Simulation summary

We ran optB88-vdW on the (010) surface of monoclinic Pb₆SeS₅ (C2/m, No. 12) (slab thickness = 19.2 Å) and found that its calculated direct band gap is 0.236 eV.
We ran HSE03 on the (100) surface of TiO2-II (Pbcn) (9.2 Å film) and found that its calculated direct band gap is 3.579 eV. As measured, bulk TiO2 (anatase, I41/amd) has a smallest direct gap of 3.5 eV.
We ran HSE06@PBE on the (110) surface of LiZnN (F-43m) (10.4 Å film) and found that its calculated direct band gap is 1.502 eV. Experimentally, bulk LiZnN (F-43m) has a band gap of 1.98 eV (photoacoustic spectroscopy).
We ran LDA on a two-dimensional structure of rhombohedral ZnCl₂ (zinc(II) chloride) (R3̄m, No. 166) (4 layers thick) and found that its calculated direct band gap is 3.967 eV.
When the (001) surface of monoclinic KSbS₂ (C2/c, No. 15) (slab thickness = 11.9 Å) is calculated with HSE06@PBE, the calculated direct band gap is 2.162 eV. In experiments on bulk KSbS2 (C2/c), the band gap is 1.67 eV (polycrystal, 300 K, database entry flagged as not calculated).
We ran LDA on the (010) surface of monoclinic magnesium zinc oxide MgZnO₂ (Cm, No. 8) (slab thickness = 4.9 Å) and found that its calculated direct band gap is 2.033 eV. Experiment gives MgZnO2 (alloy, P63mc) a band gap of 4.5 eV (film).
When the (010) surface of Li3Zn2SbO6 (C2/m) (9.2 Å film) is calculated with PBE0@PBE, the calculated direct band gap is 4.851 eV.
We ran HSEsol on a two-dimensional structure of rhombohedral WSTe (R3m, No. 160) (2 layers thick) and found that its calculated direct band gap is 1.085 eV.
When the (110) surface of rock-salt barium monotelluride (Fm3̄m, No. 225) (slab thickness = 7.5 Å) is calculated with HSE06, the calculated direct band gap is 1.572 eV.
When AlAs (aluminium arsenide) is calculated with LDA, the calculated direct band gap is 1.599 eV. Experiment gives AlAs (F-43m) a smallest direct gap of 3.14 eV (zincblende, 300 K, transmission).
When rhombohedral GaAl₄P₃Sb₂ (R3m, No. 160) is calculated with HSE06, the calculated direct band gap is 0.543 eV.
We ran WC on monoclinic Pb₃Se₂Te (C2/m, No. 12) and found that its calculated direct band gap is 0.457 eV.
When the (112̄0) surface of CuPt-type InAlP₂ (slab thickness = 16.2 Å) is calculated with HSE06, the calculated direct band gap is 2.293 eV. In the lab, In0.5Al0.5P (zincblende random alloy, F-43m) shows a smallest direct gap of 2.6 eV (film, low-temperature optical absorption).
We ran HSE06@PBE on the (110) surface of rock-salt lithium iodide (slab thickness = 10.6 Å) and found that its calculated direct band gap is 4.473 eV. In experiments on bulk LiI (rock salt, Fm-3m), the band gap is 6.1 eV (mostly low-temperature values).
When the (100) surface of tetragonal Ga₅AsSb₄ (I4̄m2, No. 119) (slab thickness = 6.5 Å) is calculated with PBE (remark: doubtful: the gap is so narrow that the bands may be crossed or inverted), the calculated direct band gap is 0.156 eV. Measurements on bulk GaAs0.2Sb0.8 (alloy, F-43m) find a band gap of 0.68 eV (polycrystal, 300 K, optical).
We ran PBE+rVV10L on the (001) surface of B1 barium monoselenide (slab thickness = 9.9 Å) and found that its calculated direct band gap is 1.827 eV. In the lab, bulk BaSe (NaCl structure, Fm-3m) shows a smallest direct gap of 3.66 eV (2 K, at X).